First-principles data

| Formula | Symmetry | System | Functional | Remark | Top optical phonon [cm-1] | experiment |
|---|---|---|---|---|---|---|
| ScTaO4 | P-4m2 | - | GGA-PBEsol | without LO-TO splitting | 682 | - |
| Ga₂PAs | P3m1 | - | GGA-PBEsol | without LO-TO splitting | 350 | - |
| YScAlN3 | P3m1 | -1.2% uniaxial strain along [1-100] | DFT-LDA | without LO-TO splitting | 677 | - |
| L21 Co₂VSi | - | in the unit cell of Co₂FeSi | PET-OMat-S (machine-learned potential) | without LO-TO splitting | 325 | - |
| In₄P₂AsSb | Cm | - | r²SCAN | without LO-TO splitting | 307 | - |
| SiC | Amm2 | +2% biaxial strain in the (001) plane | GGA-PBEsol | without LO-TO splitting | 861 | unstrained SiC (3C (zinc blende), F-43m): highest zone-centre phonon = 797.5 cm⁻¹ (292 K, FTIR reflectance) |
| TaSnS₂ | P6₃/mmc | - | PET-MAD-S 1.6 (machine-learned potential) | without LO-TO splitting | 385 | - |
| TaNbCr₃Mn | R3m | - | MACE-MPA-0 (machine-learned potential) | without LO-TO splitting | 322 | - |
| SrCa₃Zn₂P₄ | Amm2 | - | PET-MAD-S 1.6 (machine-learned potential) | without LO-TO splitting | 428 | - |
| Hf₃ZrO₈ | P1 | - | SevenNet-0 (machine-learned potential) | without LO-TO splitting | 704 | - |
| α-elemental boron | R3̄m | -1.6% (101̄0) biaxial strain | GGA-PBEsol | without LO-TO splitting | 1230 | - |
| Mg2CdZnO4 | P4/mmm | -1% biaxial strain in the (110) plane | MACE-MPA-0 (machine-learned potential) | without LO-TO splitting | 560 | - |
| Ti₂SeTe₃ | P3m1 | - | PBE+D3(BJ) | without LO-TO splitting | 292 | - |
| Ga₂MoO₆ | P4₂/mnm | - | GGA-PBE | without LO-TO splitting | 794 | - |
| Sc₂Sb₂SeSTe₄ | Imm2 | - | PET-OMat-S (machine-learned potential) | without LO-TO splitting | 219 | - |
| Ni₂VSi | Pmm2 | - | PET-OMat-S (machine-learned potential) | without LO-TO splitting | 333 | - |